When HgMo3Te3 in P63/m is calculated with BEEF-vdW, the calculated energy gap is 0.12 eV.
We ran r2SCANh on In2Ga13RhO24 in P1, triclinic and found that its calculated energy gap is 2.73 eV.
When Lu2O2S in P-3m1, trigonal is calculated with HSE06 hybrid DFT, the calculated energy gap is 4.18 eV. As measured, it has an optical gap of 4.48 eV (at an unstated temperature, by diffuse reflectance, on a powder).
When ZnIn3Al3SnN8 in P1, triclinic is calculated with G0W0 with spin-orbit coupling, the calculated energy gap is 2.55 eV.
When NaAg2Mg2Ga3S8 in P2, monoclinic is calculated with HSE06 hybrid DFT, the calculated energy gap is 2.57 eV.
We ran HSE06 hybrid DFT on SrOsSi in P4/nmm, tetragonal and found that its calculated energy gap is 0.00 eV.
We ran HSE06 hybrid DFT on Zn2GaPN4 in Pm and found that its calculated energy gap is 3.84 eV.
When ReIrAl3 in I41/amd is calculated with revTPSS, the calculated energy gap is 0.00 eV.
We ran DD-r2SCANH on Ca4H5(NH)(NH2) in Cm, monoclinic and found that its calculated energy gap is 3.88 eV.
When dimorphite (As4S3) in Pnma, orthorhombic is calculated with G0W0 with spin-orbit coupling, the calculated energy gap is 3.25 eV.
We ran HSE06 hybrid DFT on Mg2TiGeO6 in R3, rhombohedral and found that its calculated energy gap is 5.09 eV.
When ZnGa2GeAsP3 in Cm, monoclinic is calculated with DD-RSH-CAM with spin-orbit coupling, the calculated energy gap is 1.93 eV.
We ran PBE0 on Ca16BiSi7O31F in Cm, monoclinic and found that its calculated energy gap is 6.37 eV.
When CsMgScSe2S in Cmc21, orthorhombic is calculated with r2SCAN+rVV10, the calculated energy gap is 2.19 eV.
When Cu4MgBeSi2Te8 in P-4, tetragonal is calculated with r2SCAN+rVV10, the calculated energy gap is 0.81 eV.
We ran HSE06 hybrid DFT on SrSnTe2 in Pmn21 and found that its calculated energy gap is 1.18 eV.
When LiCa4GaAs2Te3 in P2/m is calculated with HSE06 hybrid DFT, the calculated energy gap is 0.96 eV.
When Ga3F8 in Cc, monoclinic is calculated with DD-r2SCANH with spin-orbit coupling, the calculated energy gap is 1.43 eV.
When BaBeSi in P4/nmm, tetragonal is calculated with r2SCAN meta-GGA, the calculated energy gap is 0.00 eV.
We ran r2SCAN+rVV10 on LiBiAl6V8O32 in R3, rhombohedral and found that its calculated energy gap is 1.85 eV.
We ran HSE06 hybrid DFT on Ag20Bi3TcF32 in I-4, tetragonal and found that its calculated energy gap is 2.55 eV.
We ran HSE06 hybrid DFT on Rb2Ca3Si4Te4O24 in R-3 and found that its calculated energy gap is 5.36 eV.
We ran r2SCAN meta-GGA on NaHoP4O12 in P21/c, monoclinic (remark: 4f levels left out) and found that its calculated energy gap is 6.52 eV.
When ZrSiO4 in I41/amd, tetragonal is calculated with HSE06 hybrid DFT, the calculated energy gap is 6.49 eV. In the lab, it shows a band gap of 6.5 eV (body-centred tetragonal, approximate experimental value).